| Compound | Space group | System | measured | Method | Remark | Volume [Å³/atom] |
|---|---|---|---|---|---|---|
| rhombohedral NaGeAs | R3m | - | - | vdW-DF | - | 25.9 |
| delafossite AgGaO2 | R-3m | - | AgGaO2 (Pna21): volume 13.59 Å³/atom (293 K, diffraction) | r²SCAN+D4 | - | 11.9 |
| hexagonal SiSn | P-6m2 | biaxial ε∥ = +2%, (0001) plane | - | PET-OMAD-S (machine-learned potential) | - | 27.6 |
| tetragonal NiCuZnAl | P4mm | - | - | SCAN | - | 11.9 |
| FeCoNi2 | P4/mmm | +1% biaxial strain in the (001) plane | - | MEAM (force field) | - | 11.4 |
| monoclinic KNaCdS2 | P2/c | - | - | r2SCAN | - | 32.8 |
| tetragonal IrRhPt10 | I4/mmm | biaxial ε∥ = +1.5%, (001) plane | - | r2SCAN | - | 15.2 |
| monoclinic InGaSb2 | Cm | - | - | PBEsol | - | 31.5 |
| trigonal Ta2TiMoP4 | P3m1 | - | - | r²SCAN+SOC | - | 15.3 |
| InGa3N4 | Pmm2 | at 16 GPa | - | PET-OMat-S+D3(BJ) (machine-learned potential) | - | 11.5 |
| 2H-SiC | P63mc | biaxial ε∥ = +0.75%, (11-20) plane | unstrained SiC (P63mc): volume 10.34 Å³/atom (diffraction) | PET-OMAD-S (machine-learned potential) | - | 10.5 |
| trigonal Ga2Al2N3P | P3m1 | biaxial ε∥ = -0.8%, (0001) plane | - | HSE06 | - | 12.6 |
| monoclinic Sc2TaNbO8 | C2 | - | - | SevenNet-0 (machine-learned potential) | - | 11.4 |
| tetragonal In3IrAu2 | P4/mmm | - | - | MACE-MPA-0 (machine-learned potential) | doubtful: it relaxed to a cell whose proportions differ from the given one's by over 8% | 19.5 |
| orthorhombic Ga2Te3 | Imm2 | - | - | LDA | - | 29.4 |
| rhombohedral In5PAsSb3 | R3m | - | - | LDA | - | 30.6 |